Simulation summary

PBE run on ordered In0.2Al0.8P0.6As0.4 (space group R3m, rhombohedral) finished: mean atomic volume = 23 Å³ per atom
SevenNet-0 (machine-learned potential) run on BGaSb2 (space group R3m, rhombohedral) finished: mean atomic volume = 23 Å³ per atom
r2SCAN run on face-centered tetragonal indium metal finished: mean atomic volume = 27 Å³ per atom [experiment: volume = 26.14 Å³/atom (diffraction)]
MACE-MPA-0+D3(BJ) (machine-learned potential) run on ZrSiO4 (space group I41/amd) finished: mean atomic volume = 11 Å³ per atom [experiment: volume = 10.94 Å³/atom (diffraction)]
PET-OMat-S (machine-learned potential) run on Pt (platinum) (space group Fm-3m, cubic) finished: mean atomic volume = 16 Å³ per atom [experiment: volume = 15.09 Å³/atom (diffraction)]
PBEsol run on millerite (nickel sulphide) finished: mean atomic volume = 13 Å³ per atom [experiment: volume = 14.02 Å³/atom (diffraction)]
PET-MAD-S 1.6 (machine-learned potential) run on CSi10Sn (space group Cm, monoclinic) finished: mean atomic volume = 19 Å³ per atom
PET-MAD-S 1.6 (machine-learned potential) run on Hf2N3Si2Zr3 (space group Immm, orthorhombic) finished: mean atomic volume = 15 Å³ per atom
PBEsol run on wurtzite gallium mononitride finished: mean atomic volume = 11 Å³ per atom [experiment: volume = 11.52 Å³/atom (diffraction)]
MACE-MPA-0 (machine-learned potential) run on ordered SrZr0.5Ti0.5O3 (space group P4mm, tetragonal) finished: mean atomic volume = 14 Å³ per atom
PBEsol run on B4N3P (space group P-43m, cubic) finished: mean atomic volume = 7 Å³ per atom
PBE run on AgCo2Cu4 (space group C2/m, monoclinic) finished: mean atomic volume = 13 Å³ per atom
PET-OMAD-S+D3(BJ) (machine-learned potential) run on ordered W0.5Mo0.5S2 (space group Cm, monoclinic) finished: mean atomic volume = 16 Å³ per atom
AM05 run on monoclinic AlGaO3 (space group C2/m, monoclinic) finished: mean atomic volume = 10 Å³ per atom
LDA run on ordered ZrPtSi0.5Ge1.5 (space group Pmm2, orthorhombic) finished: mean atomic volume = 17 Å³ per atom
PW91 run on TaTiMo10 (space group I4/mmm) finished: mean atomic volume = 16 Å³ per atom